DFT results

crystal; space group; system; experiment; theory; remark; result
TiSi₅C₅Sn; Pm, #6; -; -; DFT (PBEsol); -; energy of formation 0.1 eV per atom
AuAl₂Bi₂; C2/c, #15; -0.5% strain applied along the [001] axis; -; MACE-MPA-0 (machine-learned potential); -; "energy relative to the unstrained cell 0.058 meV/atom; uniaxial stress, positive in tension -0.150 GPa"
CdFeOS; R3m; -; -; DFT-LDA; -; "density of states within about 0.2 eV of the Fermi level 0.655 states/eV per atom; mean Fermi velocity 1.806 10⁵ m/s; spin polarisation near the Fermi level -60.51 %; largest spin moment on one atom 3.427 μB"
Pb₃Ti₂SnO₉; Cm, #8; -; -; DFT (PBEsol); -; mean electron mass 1.33 electron masses
Co₃Ag; P6̄m2, #187; -; -; PET-OMat-S (machine-learned potential); without LO-TO splitting; top optical phonon 279 cm⁻¹
magnesium chromate; I4₁/amd, #141; -; MgCrO4 (Cmcm): volume = 11.78 Å³/atom (diffraction); RPBE; -; volume 12 Å³ per atom
TiPtS2Se2; P2/m; -; -; PBE+D3(BJ); -; volume 19 Å³ per atom
AlB2-type magnesium diboride; -; +1.5% strain applied along the [11̄00] axis; -; PET-OMAD-S (machine-learned potential); -; lowest optical phonon at the zone centre (negative if imaginary) 322.7 cm⁻¹
Mg₂SnGeO₆; R3, #146; -; -; rigid-ion Morse (force field); -; bulk modulus 165 GPa
WSnSe₄; P6̄m2, #187; +1.2% biaxial strain parallel to (0001); -; rev-vdW-DF2; -; strain normal to the (0001) plane -1.364 %
YScAlN₃; Imm2, #44; pressurized to 4 GPa; -; LDA (VWN); -; theoretical band gap 0.4 eV
CuBiSeTe; R3m, #160; -; -; SCAN; -; theoretical band gap 0.3 eV
NiFePBr; -; nanosheet, uniaxially strained in-plane by +0.8%, normal to a shortest lattice vector; -; DFT (PBEsol); -; lowest optical phonon at the zone centre (negative if imaginary) 89.44 cm⁻¹
NiAs-type molybdenum mononitride; P6₃/mmc, #194; -; MoN (phase not stated): formation enthalpy = -17 kcal/mol, or -0.369 eV/atom; PET-OMat-S (machine-learned potential); -; energy of formation -0.5 eV per atom
tungsten disulfide; -; nanosheet, +2% in-plane uniaxial strain perpendicular to the shortest lattice vector, other dimensions fixed; -; GFN1-xTB (tight binding); without LO-TO splitting; top optical phonon 443 cm⁻¹
LiAgB₂Si₂; P3̄m1, #164; -; -; PET-OMat-S (machine-learned potential); -; energy of formation 0.1 eV per atom
rocksalt aluminum arsenide; -; -; AlAs (cubic, F-43m): Debye temperature = 417 K (300 K); GFN1-xTB (tight binding); -; elastic Debye temperature 353.3 K
ZrNiSi₂; Pmn2₁, #31; -; -; PET-OMat-S (machine-learned potential); -; volume 14 Å³ per atom
SiGe; P6̄m2, #187; pressurized to 1.5 GPa; -; DFT (PBE); -; volume 22 Å³ per atom
spinel hafnium(IV) nitride; -; -; -; DFT-LDA; -; hole mass (harmonic mean over directions) 0.624 m_e
Mo₃SSe₃Te₂; -; nanosheet, biaxial strain ε_∥ = +0.5%; -; DFT (PBEsol); -; "mean distance to the nearest neighbour 2.516 Å; height between the outermost atoms 3.673 Å; shortest distance from Te to its first shell of neighbours 2.690 Å; longest distance from Te to its first shell of neighbours 2.710 Å"
HgZn4S5; R3m; +1.2% shear strain between [0001] and [11-20]; -; DFT (PBEsol); -; "mean distance to the nearest neighbour 2.336 Å; shortest distance from S to its first shell of neighbours 2.304 Å; longest distance from S to its first shell of neighbours 2.503 Å"
GdPtHgMg; F4̄3m, #216; -; -; DFT (PBE); -; "density 11.19 g/cm³; mean distance to the nearest neighbour 3.030 Å; lattice constant a 6.997 Å; mean distance from the Mg site to its 8 nearest neighbours 3.030 Å"
ZrSeTe; -; nanosheet; -; HSE06 hybrid DFT; -; theoretical smallest direct gap 1.476 eV